Task: estimate the HSE06@PBE result for KBaPbNbO₆ in F4̄3m, #216.
Answer: calculated smallest direct gap 3.210 eV

Task: estimate the PBE+D3 result for NaBr in Fm3̄m, #225 (keeping the AgBr lattice).
Answer: calculated smallest direct gap 4.538 eV
When unstrained NaBr (NaCl structure, Fm-3m) is measured, the band gap is 7.5 eV (approximate value).

Q: What does PBE+D3(BJ) give for wurtzite ZnTe (+0.8% isotropic strain within the (0001) plane)?
A: The calculated smallest direct gap is 1.342 eV.
In experiments on ZnTe (P63mc), the band gap is 2.3 eV (nanostructure, micro-photoluminescence of single nanowires at room temperature).

Q: What does HSE06@PBE give for Pb₄Sn₂Bi₂O₁₃ in Imm2, #44?
A: The calculated smallest direct gap is 2.550 eV.

Task: estimate the mBJ result for BiAlO3 in Imma.
Answer: calculated smallest direct gap 2.817 eV

Q: What does DFT-PBEsol give for Ge₂ScSb₃Te₄Se₄ in Cm, #8?
A: The calculated smallest direct gap is 0.199 eV.

Task: estimate the B3LYP result for ordered ScGa₀.₅Al₀.₅S₃ in R3, #146 (under uniaxial strain of +2% in the [0001] direction).
Answer: calculated smallest direct gap 3.172 eV

Task: estimate the DFT-PBE result for Al₂BiAs in P4̄m2, #115 (keeping the Al₂SbAs lattice).
Answer: calculated smallest direct gap 0.194 eV

Task: estimate the DFT-PBE result for ordered Cd₀.₅Zn₀.₅S in P6₃mc, #186.
Answer: calculated smallest direct gap 1.292 eV

Task: estimate the DFT-PBE result for vacancy-ordered double perovskite Rb2TeCl6 in Fm-3m (-1.2% biaxial strain in the (001) plane).
Answer: calculated smallest direct gap 2.821 eV

Q: What does DFT (r2SCAN) give for trigonal Te?
A: The calculated smallest direct gap is 0.512 eV.
Experimentally, Te (P3221) has a band gap of 0.33 eV.

Q: What does HSE06@PBE give for a 2D sheet of ordered ZrS₁.₂₅Se₀.₇₅ (strained +3.2% along both in-plane axes)?
A: The calculated smallest direct gap is 2.056 eV.